[DFT-PBEsol] CoPd in Pm-3m: D_calc = 10.65 g/cm3, average nearest-neighbour interatomic distance = 2.558 Å, lattice parameter a = 2.954 Å, avg. NN distance at the Pd site (8 neighbors) = 2.558 Å
[PBE+D3(BJ)] Bi2 Sb1 Sc1 Se6 in R3m: D_calc = 6.616 g/cm3, average nearest-neighbour interatomic distance = 2.808 Å, lattice parameter a = 4.026 Å, cell length c = 56.78 Å, average distance from the Se site to the atoms in its nearest-neighbour shell = 2.887 Å
[DFT-PBE] Ni4 Pd1 in Immm: D_calc = 9.541 g/cm3, average nearest-neighbour interatomic distance = 2.473 Å, lattice parameter a = 2.596 Å, lattice constant b = 3.530 Å, cell length c = 12.96 Å, avg. NN distance at the Ni site (12 neighbors) = 2.551 Å
[DFT-PBEsol] Nb1 Ni1 Si1 in F-43m: D_calc = 6.752 g/cm3, average nearest-neighbour interatomic distance = 2.430 Å, lattice parameter a = 5.612 Å, avg. NN distance at the Nb site (4 neighbors) = 2.430 Å
[DFT (r2SCAN)] Cd1 O6 Sc2 Sn1 in P-6m2: D_calc = 5.206 g/cm3, average nearest-neighbour interatomic distance = 2.048 Å, lattice parameter a = 3.539 Å, cell length c = 12.26 Å, avg. NN distance at the Sc site (6 neighbors) = 2.247 Å
[DFT-PBEsol] chalcopyrite MgGeP2: D_calc = 3.010 g/cm3, average nearest-neighbour interatomic distance = 2.380 Å, lattice parameter a = 5.767 Å, cell length c = 10.54 Å, avg. NN distance at the Mg site (4 neighbors) = 2.535 Å; vs measured: MgGeP2 (sphalerite, F-43m): density 2.92 g/cm³ (298 K, X-ray)
[DFT-PBEsol] In4Ga2SbAs5 in C2: D_calc = 5.546 g/cm3, average nearest-neighbour interatomic distance = 2.572 Å, lattice parameter a = 6.013 Å, lattice constant b = 18.14 Å, cell length c = 6.014 Å, cell angle beta (conventional cell) = 90.20 degrees
[DFT (r2SCAN)] Cd1 Se2 Zn1 in P3m1: D_calc = 5.404 g/cm3, average nearest-neighbour interatomic distance = 2.522 Å, lattice parameter a = 4.160 Å, cell length c = 27.53 Å, avg. NN distance at the Se site (4 neighbors) = 2.562 Å
[DFT-PBE] Cd2 O6 Si1 Ti1 in P4/mmm: D_calc = 6.224 g/cm3, average nearest-neighbour interatomic distance = 1.985 Å, lattice parameter a = 5.255 Å, cell length c = 3.833 Å, avg. NN distance at the Cd site (12 neighbors) = 2.656 Å
[DFT-PBE] half-Heusler ScNiBi: D_calc = 8.455 g/cm3, average nearest-neighbour interatomic distance = 2.712 Å, lattice parameter a = 6.262 Å, avg. NN distance at the Sc site (4 neighbors) = 2.712 Å; vs measured: a = 6.182 Å (powder XRD)
[DFT-PBE] B2 TiCu: D_calc = 6.298 g/cm3, average nearest-neighbour interatomic distance = 2.672 Å, lattice parameter a = 3.086 Å, avg. NN distance at the Cu site (8 neighbors) = 2.672 Å; vs measured: TiCu (amorphous): density 6.25 g/cm³
[DFT-PBE] spinel MnIn2O4, (001) plane strained biaxially by -0.75%: D_calc = 6.138 g/cm3, average nearest-neighbour interatomic distance = 2.122 Å, minimum distance from In to its nearest neighbors = 2.206 Å, maximum first-shell bond length around indium = 2.220 Å, out-of-plane strain ε_⊥ for the (001) orientation = 0.858 %